We ran DFT (r2SCAN) on AgPt3 (space group R-3m, No. 166) and found that its shear modulus is 63 GPa and its Young's modulus is 173 GPa.
When 2H-SiC (space group P63mc, No. 186) is calculated with hybrid DFT (HSE06), the calculated least direct gap is 5.06 eV, the density is 3.24 g/cm³ and the energy above competing phases is -273 meV/atom. Measurements on it find a density of 3.2 g/cm³ (2H wurtzite, single crystal, X-ray density, X-ray diffraction). Measurements on SiC (3C, F-43m) find a smallest direct gap of 6.0 eV (298 K).
We ran DFT (PBEsol) on BiPd7Mg4 (space group P4/nmm, No. 129) and found that its bulk modulus is 76 GPa.
When a (10-12)-oriented surface of ZnMo2N (space group P63/mmc, No. 194) is calculated with DFT (PBEsol), the surface energy is 2.2 J/m2.
We ran DFT (r2SCAN) on Ni3Ti (space group R-3m, No. 166) and found that its bulk modulus is 214 GPa.
We ran DFT (r2SCAN) on a (11-22)-oriented surface of GaHf5Ge3 (space group P63/mcm, No. 193) and found that its work function is 4.1 eV.
When a (0001)-oriented surface of Zr4N5 (space group R-3m, No. 166) is calculated with DFT (r2SCAN), the surface energy is 0.7 J/m2.
We ran DFT (r2SCAN) on Cr3Co2O12 (space group P21/c, No. 14) and found that its density is 3.61 g/cm³, its energy above competing phases is 5 meV/atom and its cohesive energy is 4.75 eV/atom.
We ran DFT (r2SCAN) on Cr3C2 (space group Fddd) and found that its bulk modulus is 161 GPa. Experiment gives Cr3C2 (Pnma) a bulk modulus of 319 GPa (polycrystal, ultrasonic interferometry).
We ran DFT (r2SCAN) on a (100)-oriented surface of AlLiO2 (space group P41212, No. 92) (remark: on (100), C next to Al, H to Li and O) and found that its barrier to splitting gaseous CH4 in r2SCAN is 0.86 eV, its barrier to splitting adsorbed CH4 in r2SCAN is 1.07 eV and its transition-state energy for splitting CH4 in r2SCAN is 0.86 eV.
When Y2LaSbN (space group Cmcm, No. 63) is calculated with DFT (r2SCAN), the bulk modulus is 81 GPa.
We ran hybrid DFT (HSE06) on Al2CuCsTe4 (space group Ima2, No. 46) and found that its calculated least direct gap is 2.57 eV.